DFT results

Formula  Space group  Case  experiment  Functional  Remark  Theoretical band gap [eV]
C8H6N2S6  P21/c, #14  at 2 GPa  -  HSE06+D3  -  0.97
PtCuAsO  P4/nmm, #129  -  -  vdW-DF3-opt2  -  0.00
calcium magnesium selenide (CaMg5Se6)  C2/m, #12  -0.8% biaxial strain in the (100) plane  -  HSEsol  -  2.99
B2 PdAl  -  +0.5% uniaxial strain along [111]  -  HISS  -  0.00
InNbP2O8  C2/m, #12  at 9 GPa  -  r²SCAN  -  0.17
calcium hafnium sulfide (Ca6HfS8)  Fm-3m, #225  +1.5% uniaxial strain along [111]  -  WC  -  2.12
ramsdellite titanium dioxide  Pnma, #62  -  TiO2 (phase not stated): band gap 3.2 eV (bulk)  HLE17  -  2.58
tungsten silver telluride (W2AgTe4)  P3m1, #156  on the lattice of Nb2AgTe4  -  LDA  -  0.00
Zr4RhFe  I422  -  -  PBEsol+DMFT  -  0.00
Y-Pd-Zn compound Y3PdZn2  P4/mmm, #123  -2.4% uniaxial strain along [001]  -  r²SCAN  -  0.00
In5Sn2  C2/m  +1.5% uniaxial strain along [100], other dimensions held  -  LDA  -  0.00
Ga4SiC4  P63mc, #186  -  -  TASK  -  1.37
Mg-Y-Zn-Cd compound MgY2Zn2Cd2  P1, #1  -  -  HSE  -  0.00
LiMnIrO6  P-31c  -  -  GGA-PBEsol  doubtful  0.00
SnB2VO6  R-3  -  -  HSE  doubtful: the k-points may have missed a band edge, or a crossing of bands  2.17
C10H14MgN4O8  P-1, #2  +0.75% biaxial strain in the (001) plane  -  r²SCAN+D3(BJ)  -  3.53
W2Mo2SSe7  P3m1, #156  -  -  GGA-PBEsol  -  0.54
Pb2Cd2STe3  C2/m, #12  -  -  GGA-PBEsol  -  0.00
chromium nickel telluride (Cr5NiTe8)  P2/m, #10  -1.5% biaxial strain in the (001) plane, other dimensions held  -  GGA-PBEsol  -  0.00
PdAg2Cu3Sn6  P3m1  -  -  MVS  -  0.00
Sr5Bi2OTe  P4/mmm  -  -  DD-PBE0  -  1.24
orthorhombic BaSi2  Pnma  -  band gap 1.3 eV (orthorhombic, BaSi2 type, 300 K, indirect; one of two listed values)  HSE  -  1.26
C5H14ClN3  P21/c, #14  at 8 GPa  -  DSH  -  7.55
barium zirconium nitride (BaZrN2)  P4/nmm, #129  -  band gap 1.97 eV (polycrystal, optical absorption edge)  GGA-PBEsol  -  0.93
Ge2S3H2  R-3, #148  at 6 GPa  -  LDA  -  1.62
Ti2SiAsTe2  P-4m2, #115  -  -  HSE06+D3(BJ)  -  0.00
SrHOCl  P63mc, #186  +1.5% biaxial strain in the (11-20) plane  -  MS-PBEl  -  5.64
Ir-Co compound IrCo8  I4/mmm, #139  -  -  PBEsol+SOC  -  0.00
C6H7N3O3  P21/c  -0.8% biaxial strain in the (001) plane  -  HSE06+D3(BJ)  -  4.13
tungsten triselenide  P4/mbm, #127  -  -  rev-vdW-DF2  -  0.15
strontium astatide  P-3m1, #164  on the lattice of CaAt2  -  HSE06+D3  -  3.94
BiSb3SeTe5  -  sheet, +4% uniaxial strain in its plane, at right angles to a shortest lattice vector  -  rSCAN  -  0.72